Experimentally, unstrained InAs (F-43m) has a highest zone-centre phonon of 216.3 cm⁻¹ (Raman line scan). At the SevenNet-l3i5 (machine-learned potential) level, zinc-blende InAs (F-43m) (+3% biaxial strain in the (110) plane, other dimensions held) (remark: without LO-TO splitting) shows a highest phonon wavenumber at q = 0 (without LO–TO splitting) of 191 cm⁻¹.